Simulation summary

Compound	Symmetry	Case	Method	Remark	Result	measured
D022 NbAl3	-	-	DFT-PBEsol	doubtful	resistivity from phonons at 300 K (in the basal plane) 22.31 μΩ cm; resistivity from phonons at 300 K (along c) 19.34 μΩ cm; electron-phonon coupling constant λ 0.066; electrons' mean free path at 300 K 43.74 nm	-
WP	P-6m2	-	DFT-PBEsol	-	resistivity from phonons at 300 K (in the basal plane) 11.97 μΩ cm; resistivity from phonons at 300 K (along c) 7.082 μΩ cm; electron-phonon coupling constant λ 0.300; electrons' mean free path at 300 K 10.90 nm	WP (Pnma): electron–phonon coupling constant = 0.453 (single crystal, by McMillan's formula, McMillan formula); WP (orthorhombic MnP-type (B31), Pnma): resistivity = 40 μΩ cm (single crystal, 295 K, four-probe resistivity)
kotulskite (PdTe)	-	(0001) biaxial strain, ε = +0.75%	DFT-PBEsol	-	resistivity from phonons at 300 K (in the basal plane) 24.71 μΩ cm; resistivity from phonons at 300 K (along c) 17.07 μΩ cm; electron-phonon coupling constant λ 0.650; electrons' mean free path at 300 K 5.516 nm	unstrained PdTe (NiAs-type hexagonal, P63/mmc): resistivity = 61.7 μΩ cm (single crystal, 300 K, four-probe resistivity); unstrained PdTe (P63/mmc): electron–phonon coupling constant = 0.7 (polycrystal, by McMillan's formula, McMillan formula from Tc and a Debye temperature of 200 K)
fcc Ca	-	under biaxial strain of +2% in the (111) plane, other dimensions fixed	DFT-PBEsol	-	resistivity from phonons at 300 K (in the basal plane) 8.310 μΩ cm; electrons' mean free path at 300 K 17.59 nm	unstrained Ca (Fm-3m): resistivity = 3.36 μΩ cm (293 K)
Ti2GaC MAX phase	P6_3/mmc	-	DFT-PBEsol	doubtful	resistivity from phonons at 300 K (in the basal plane) 9.983 μΩ cm; resistivity from phonons at 300 K (along c) 43.89 μΩ cm; electron-phonon coupling constant λ 0.173; electrons' mean free path at 300 K 12.76 nm	-
hexagonal close-packed Zn	-	-	DFT (r2SCAN)	-	resistivity from phonons at 300 K (in the basal plane) 5.960 μΩ cm; resistivity from phonons at 300 K (along c) 6.779 μΩ cm; electron-phonon coupling constant λ 0.441; electrons' mean free path at 300 K 16.90 nm	resistivity = 5.9 μΩ cm (hexagonal, single crystal, in the basal plane, 298 K), resistivity = 5.83 μΩ cm (single crystal, along c, 273 K), electron–phonon coupling constant = 0.38 (hcp)
rock-salt TiN	Fm-3m	+1.2% uniaxial strain along [001]	DFT (r2SCAN)	-	resistivity from phonons at 300 K (in the basal plane) 16.81 μΩ cm; resistivity from phonons at 300 K (along c) 20.38 μΩ cm; electron-phonon coupling constant λ 0.792; electrons' mean free path at 300 K 3.530 nm	unstrained TiN (Fm-3m): resistivity = 25 μΩ cm (bulk)
RuO2	P42/mnm	at 6 GPa	DFT (r2SCAN)	-	resistivity from phonons at 300 K (in the basal plane) 29.14 μΩ cm; resistivity from phonons at 300 K (along c) 35.04 μΩ cm; electron-phonon coupling constant λ 0.624; electrons' mean free path at 300 K 5.716 nm	RuO2 (P42/mnm) at ambient pressure: resistivity = 50 μΩ cm (approximate value), resistivity = 36 μΩ cm (along c, 295 K, AC four-probe)
rock-salt TiC	-	(001) biaxial strain, ε = -0.8%	DFT-PBEsol	-	resistivity from phonons at 300 K (in the basal plane) 11.54 μΩ cm; resistivity from phonons at 300 K (along c) 12.22 μΩ cm; electron-phonon coupling constant λ 0.192; electrons' mean free path at 300 K 23.34 nm	unstrained TiC (Fm-3m): resistivity = 70 μΩ cm (ceramic, 293 K); unstrained TiC (NaCl type, Fm-3m): resistivity = 50 μΩ cm
Cu	Fm-3m	(001) biaxial strain, ε = +0.75%	DFT-PBEsol	-	resistivity from phonons at 300 K (in the basal plane) 1.682 μΩ cm; resistivity from phonons at 300 K (along c) 1.692 μΩ cm; electron-phonon coupling constant λ 0.119; electrons' mean free path at 300 K 40.06 nm	unstrained Cu (Fm-3m): resistivity = 1.72 μΩ cm (bulk), resistivity = 1.724 μΩ cm (293 K, drawn), electron–phonon coupling constant = 0.08 (femtosecond pump-probe reflectivity)
Hf2CN	R-3m	-	DFT-PBEsol	-	resistivity from phonons at 300 K (in the basal plane) 10.03 μΩ cm; resistivity from phonons at 300 K (along c) 10.41 μΩ cm; electron-phonon coupling constant λ 0.422; electrons' mean free path at 300 K 10.44 nm	-
SrIn2	P6_3/mmc	-	DFT (r2SCAN)	doubtful	resistivity from phonons at 300 K (in the basal plane) 31.59 μΩ cm; resistivity from phonons at 300 K (along c) 79.26 μΩ cm; electron-phonon coupling constant λ 0.080; electrons' mean free path at 300 K 33.42 nm	-
hexagonal close-packed Ag	-	relaxed from hcp	DFT-PBEsol	-	resistivity from phonons at 300 K (in the basal plane) 2.046 μΩ cm; resistivity from phonons at 300 K (along c) 1.913 μΩ cm; electron-phonon coupling constant λ 0.146; electrons' mean free path at 300 K 43.82 nm	Ag (Fm-3m): electron–phonon coupling constant = 0.1 (point-contact (transport-like) lambda, free-electron model, point-contact spectroscopy); Ag (cubic, Fm-3m): resistivity = 1.59 μΩ cm (293 K); Ag (fcc, Fm-3m): resistivity = 1.6 μΩ cm (293 K)
WMoB	P3m1	at the lattice parameters of WMoC	DFT (r2SCAN)	-	resistivity from phonons at 300 K (in the basal plane) 12.93 μΩ cm; resistivity from phonons at 300 K (along c) 7.890 μΩ cm; electron-phonon coupling constant λ 0.337; electrons' mean free path at 300 K 10.22 nm	-